First-principles data

SevenNet-l3i5 (machine-learned potential) run on GeTiO4 in C2221 finished: atomic volume = 21.6 Å^3/atom
PET-OMat-S+D3(BJ) (machine-learned potential) run on BiSeI in P21/m finished: atomic volume = 34.6 Å^3/atom; vs measured: BiSeI (Pnma): volume = 32.34 Å³/atom (293 K, diffraction)
r²SCAN run on CoFeMn2As8 in C2/m, #12 (remark: doubtful: it relaxed to a cell whose proportions differ from the given one's by over 8%) finished: atomic volume = 16.6 Å^3/atom
r²SCAN run on ZnCo2Ge2 in P-3m1, #164 finished: atomic volume = 13.2 Å^3/atom